Calculated properties

formula	symmetry	system	functional	remark	theoretical band gap [eV]	experiment
CdSnZn2Te4	I-4	(100) surface, 9.8 Å film	DFT (LDA)	-	0.71	-
trigonal Nb4V2Mo3(11-20) slab	No. 164	t_film = 9.0 Å	hybrid DFT (HSE06)	-	0.00	-
trigonal FeCo3Pd2(11-20) slab	No. 156	t_film = 5.2 Å	DFT (r2SCAN)	-	0.00	-
hexagonal AuIn(10-10) slab	No. 194	t_film = 14.9 Å	DFT (PBEsol)	-	0.00	bulk AuIn (phase not stated): band gap = 0 eV (a metal, no gap)
monoclinic Sn3ZnO4	No. 6	-	hybrid DFT (HSE06)	-	1.25	-
monoclinic Sc8Ni6InSn	No. 10	-	vdW-DF2	-	0.00	-
orthorhombic Pt5AgZn6	No. 65	-	WC	-	0.00	-
monoclinic Cd4Zn2Se3STe2	No. 8	-	hybrid DFT (HSE06)	-	0.73	-
triclinic HgZn2SSe2	No. 1	-	SG4	-	0.46	-
orthorhombic Ga4AlPSb4(100) slab	No. 44	t_film = 4.2 Å	hybrid DFT (HSE06)	-	1.20	-
orthorhombic Sr2IrAuIn4	No. 38	-	hybrid DFT (HSE06)	-	0.00	-
orthorhombic Hf2Zn2Ga(100) slab	No. 65	t_film = 10.5 Å	hybrid DFT (HSE06)	-	0.00	-
orthorhombic AgS2TaO7	No. 63	-	HSE06+D3	-	3.71	-
monoclinic Ba2ThCu2Se5	No. 12	-	DFT (r2SCAN)	-	0.96	-
hexagonal Zr2Se(11-20) slab	No. 194	t_film = 6.9 Å	HISS	-	0.00	-
monoclinic Nb2TiVS6O2	No. 12	-	hybrid DFT (HSE06)	-	0.00	-
Li5CuO4	C2/m	(100) surface, 8.9 Å film	HSEsol	-	2.41	-
orthorhombic Ta3WMo2	No. 65	-	HSEsol+SOC	-	0.00	-
ScPdGa	-	slab model of the (001) surface, ~8 Å thick, outermost Ga replaced by In	hybrid DFT (HSE06)	-	0.00	-
orthorhombic Zr3Co	No. 63	-	HSE12s	-	0.00	-
monoclinic SrCu3Ge2(110) slab	No. 12	t_film = 11.6 Å	r2SCAN+D3(BJ)-ATM	-	0.00	-
monoclinic MoTlOCl4	No. 5	two-dimensional crystal, 2 layers thick	MS-PBEl	-	0.94	-
cubic MoMn2Ga	No. 225	-	DFT (r2SCAN)	doubtful	0.00	-
rhombohedral SbSeCl	No. 166	two-dimensional crystal, 5 layers thick	LDA (VWN)	-	0.80	-
hexagonal ZrSe2	No. 187	two-dimensional crystal, 2 layers thick	r2SCAN+D3(BJ)	-	0.28	ZrSe2 (P-3m1): band gap = 1.1 eV (film, doped, 1 layer, 300 K, ARPES)
CaAg2S2	P-3m1	(11-20) surface, 6.2 Å film	GW (G₀W₀@r2SCAN)	-	2.61	-
LiErS2	R-3m	-	TASK	-	1.16	-
monoclinic W2Se3Te	No. 10	-	HSE06+D3(BJ)	-	1.28	-
Zr8Sn	-	(110) film, about 14 Å thick ({100} on the underlying cubic axes)	HSEsol	-	0.00	-
monoclinic LuScMn2Fe2C4	No. 5	-	hybrid DFT (HSE06)	-	0.00	-
monoclinic NbAu5	No. 10	-	HISS	-	0.00	-
orthorhombic K2TlInAu4I8	No. 16	-	hybrid DFT (HSE06)	-	3.46	-